DFT results

At the DFT-HSE06 level, a substitutional Cr impurity at the Cd site in stannite Cu2CdSiTe4 (space group I-42m, #121) (1 in every 4 substituted) (remark: doubtful) shows a calculated widest band gap in the vicinity of the Fermi level of 0.655 eV.

At the DD-RSH-CAM level, Ge substituting for O in BaWO4 (space group C2/c) (1 in 16) (remark: doubtful) shows a calculated widest band gap in the vicinity of the Fermi level of 3.118 eV.

At the DD-RSH-CAM level, a neutral As monovacancy (next to 3 Al and 1 In) in ordered In0.5Al2.5N2As (space group R3, #146) (supercell of 48 atoms) shows a calculated widest band gap in the vicinity of the Fermi level of 1.464 eV, a calculated occupied-unoccupied gap of 1.464 eV, a total magnetic moment per cell of 1 μ_B and a maximum local spin moment of 0.275 μ_B.

As measured, MgO2 (Pa-3) has an optical gap of 4.41 eV (nanostructure, UV-Vis absorption). At the r2SCAN0 level, a substitutional Be impurity at the O site in cubic magnesium peroxide (6.25% Be substitution) shows a calculated widest band gap in the vicinity of the Fermi level of 4.681 eV and a calculated occupied-unoccupied gap of 4.681 eV.

According to DFT-HSE06, a substitutional Cu impurity at the Mg site in MgLa2O4 (space group Cmce, #64) (1 in every 4 substituted) has a calculated widest band gap in the vicinity of the Fermi level of 4.100 eV, a calculated occupied-unoccupied gap of 4.100 eV, a total magnetic moment per cell of 1 μ_B and a maximum local spin moment of 0.737 μ_B.

According to DFT-HSE06, a substitutional As impurity at the P site (site 1 of 2) in Ba3In2P4 (space group C2/c, #15) (1 in every 16 substituted) has a calculated widest band gap in the vicinity of the Fermi level of 1.812 eV and a calculated occupied-unoccupied gap of 1.812 eV.

At the DFT (LDA) level, a substitutional Pb impurity at the Na site (next to 4 As, 5 Na and 3 Tl) in Na2TlAs (space group P2_1/m, #11) (1 in every 24 substituted) shows a calculated widest band gap in the vicinity of the Fermi level of 0.221 eV and a calculated occupied-unoccupied gap of 0.000 eV.

According to DFT-HSE06, Cd18Se6Te11S (space group P31m, #157) has a calculated widest band gap in the vicinity of the Fermi level of 1.130 eV and a calculated occupied-unoccupied gap of 1.130 eV.

According to SCAN, a neutral Cu antisite on the Mg site in MgCuP (space group F-43m, #216) (supercell of 24 atoms) has a calculated widest band gap in the vicinity of the Fermi level of 0.673 eV and a calculated occupied-unoccupied gap of 0.000 eV.

According to RS-DDH, a substitutional Si impurity at the P site in ordered Mg0.5Cd0.5GeP2 (space group I-4, #82) (1 in every 16 substituted) has a calculated widest band gap in the vicinity of the Fermi level of 0.938 eV, a calculated occupied-unoccupied gap of 0.700 eV, a total magnetic moment per cell of 1 μ_B and a maximum local spin moment of 0.201 μ_B.

According to B3LYP, a substitutional Ca impurity at the Mg site (site 3 of 3) in Mg3Hg2ZnTe6 (space group P3m1, #156) (1 in every 9 substituted) has a calculated widest band gap in the vicinity of the Fermi level of 1.321 eV and a calculated occupied-unoccupied gap of 1.321 eV.

According to HSE06+D3(BJ), a neutral In monovacancy in AuInTe2 (space group Pbcn, #60) (supercell of 32 atoms) has a calculated widest band gap in the vicinity of the Fermi level of 0.224 eV and a calculated occupied-unoccupied gap of 0.000 eV.

At the DD-r2SCANH level, a neutral Se monovacancy in ordered Cs0.5Rb0.5Te0.5Se0.5 (space group P3m1, #156) (supercell of 36 atoms) shows a calculated widest band gap in the vicinity of the Fermi level of 2.392 eV and a calculated occupied-unoccupied gap of 2.392 eV.

At the PBEsol+D3 level, Sn substituting for Ge in Ca2GeO4 (space group Fddd) (1 in 4) shows a calculated widest band gap in the vicinity of the Fermi level of 3.172 eV and a calculated occupied-unoccupied gap of 3.172 eV.

In experiments on undoped GaP (cubic, F-43m), the band gap is 2.26 eV (300 K). At the DFT (LDA) level, a substitutional Ta impurity at the Ga site in gallium phosphide (1 in every 16 substituted) shows a calculated widest band gap in the vicinity of the Fermi level of 0.848 eV and a calculated occupied-unoccupied gap of 0.000 eV.

According to DFT-r2SCAN, a substitutional Cu impurity at the Co site in CoSnF6 (space group R-3, #148) (1 in every 4 substituted) (remark: doubtful: the run may have ended in a false, metastable or unconverged electronic or spin state) has a calculated widest band gap in the vicinity of the Fermi level of 1.750 eV and a calculated occupied-unoccupied gap of 0.000 eV.